| crystal | space group | case | functional | result | expt. |
|---|---|---|---|---|---|
| OV | Pmmn | - | r²SCAN+U | volume 10 Å3/atom | OV (Fm-3m): volume = 8.74 Å³/atom (diffraction) |
| D022 Ni₃W | - | (110) slab, no spin | DFT-r2SCAN | γ_surf 3.0 J m-2 | - |